First-principles data

Ti2PdPt5 (Pbam)
functional: DFT (r2SCAN)
N(E_F) with SOC: 0.21 per eV per atom

Li2Mg2PdAuGa2 (P-4m2)
functional: DFT (r2SCAN)
absorptive part of the interband relative permittivity at 3 eV: 11
absorptive part of the interband relative permittivity at 5 eV: 5.1

Rh2Ga3 (I4/mmm)
functional: DFT (r2SCAN)
mean Bader charge on rhodium atoms: -0.70 e
mean Bader charge on gallium atoms: 0.47 e

NiAsO2 (P1)
functional: r2SCAN+U
bulk modulus B: 82 GPa

Ti2Ta2VB6 (Cmmm)
functional: DFT (r2SCAN)
principal component of the electric field gradient at the titanium site: -1.35 ×10²¹ V/m²
asymmetry parameter η of the Ti EFG tensor: 0.38
Ti quadrupolar coupling magnitude: 8.06 MHz
highest ν_NQR(Ti): 1.70 MHz
principal component of the electric field gradient at the tantalum site: -7.92 ×10²¹ V/m²
asymmetry parameter η of the Ta EFG tensor: 0.50

BaZnSn (P63/mmc)
functional: DFT (r2SCAN)
mean Bader charge on barium atoms: 1.28 e
mean Bader charge on zinc atoms: -0.22 e
mean Bader charge on tin atoms: -1.06 e

C12H12CoS (C2)
functional: r2SCAN+rVV10
principal component of the electric field gradient at the cobalt site: 12.3 ×10²¹ V/m²
asymmetry parameter η of the Co EFG tensor: 0.98
Co quadrupolar coupling magnitude: 125 MHz
highest ν_NQR(Co): 24.0 MHz
principal component of the electric field gradient at the sulfur site: 15.4 ×10²¹ V/m²
asymmetry parameter η of the S EFG tensor: 0.47

Na3Cr2MoO6 (C2/m)
functional: r2SCAN+U
mean Na Bader volume: 7.5 Å^3
mean Cr Bader volume: 7.9 Å^3
mean Mo Bader volume: 12.5 Å^3
mean O Bader volume: 12.9 Å^3

EuCmO4 (R-3m)
functional: DFT (r2SCAN)
ΔH_f (incl. SOC): -2.867 eV atom⁻¹
N(E_F) with SOC: 0.61 per eV per atom

NaLiUF6 (P42nm)
functional: r2SCAN+U shifted to the HSE06 gap
refractive index perpendicular to the c axis at 589 nm: 1.48
refractive index along the c axis at 589 nm: 1.51

RbCu2H3 (Cmcm)
functional: DFT (r2SCAN)
Cu quadrupolar coupling magnitude: 39.6 MHz
highest ν_NQR(Cu): 22.8 MHz

Ca3CoIn3Sn2 (P-62m)
functional: DFT (r2SCAN)
formation energy per atom: -0.43 eV atom⁻¹

CsGdMgS3 (Cmcm)
functional: r2SCAN+rVV10
VBM-referenced center of mass of the occupied S 3p partial DOS: -1.38 eV

Rb2CuCr4O14·2H2O (P-1)
functional: DFT (r2SCAN)
volume: 14.1 Å3/atom
experimental value: volume = 14.11 Å³/atom (diffraction)

Mn2Cu2Al3 (Cmmm)
functional: DFT (r2SCAN)
mean Bader charge on manganese atoms: -0.22 e
mean Bader charge on copper atoms: -1.07 e
mean Bader charge on aluminum atoms: 0.86 e

SrNi3Ge2 (C2/m)
functional: DFT (r2SCAN)
principal component of the electric field gradient at the strontium site: -3.36 ×10²¹ V/m²
asymmetry parameter η of the Sr EFG tensor: 0.25
Sr quadrupolar coupling magnitude: 24.8 MHz
highest ν_NQR(Sr): 4.11 MHz

PtV2Te6 (C2/m)
functional: r2SCAN+rVV10
magnetization M: 0.00 μB/atom

CsTl2PaI8 (P2/m)
functional: r2SCAN+rVV10
principal component of the electric field gradient at the protactinium site: -8.17 ×10²¹ V/m²
asymmetry parameter η of the Pa EFG tensor: 0.63

Ca8Zn2Ga (C2/m)
functional: DFT (r2SCAN)
remark: metallic, and in good metals electrons carry most of the heat
bulk/shear modulus ratio: 1.86
longitudinal wave velocity: 4.15 km s⁻¹
transverse elastic wave velocity v_t: 2.32 km s⁻¹
mean sound velocity v_m: 2.59 km s⁻¹
Debye temp.: 243 K
amorphous limit of the lattice thermal conductivity: 0.49 W/(m·K)

MnPd7Sb2 (I4/mmm)
functional: DFT (r2SCAN)
formation energy per atom: -0.41 eV atom⁻¹

GdAu2Zn3 (P6/mmm)
functional: DFT (r2SCAN)
mean Gd Bader volume: 18.5 Å^3
mean Au Bader volume: 21.9 Å^3
mean Zn Bader volume: 15.5 Å^3

Ba2Sr2Y2Cu6O13 (Fmm2)
functional: r2SCAN+U
O 2p electron count per atom (filled states): 5.2
VBM-referenced center of mass of the occupied O 2p partial DOS: -2.59 eV

K3U2ZrS6 (C2/m)
functional: r2SCAN+rVV10
magnitude of m_s(U) with SOC: 2.32 μ_B
magnitude of m_s(Zr) with SOC: 0.53 μ_B

SrRhGa4Ge2 (P4/mmm)
functional: DFT (r2SCAN)
computed band gap: 0.00 eV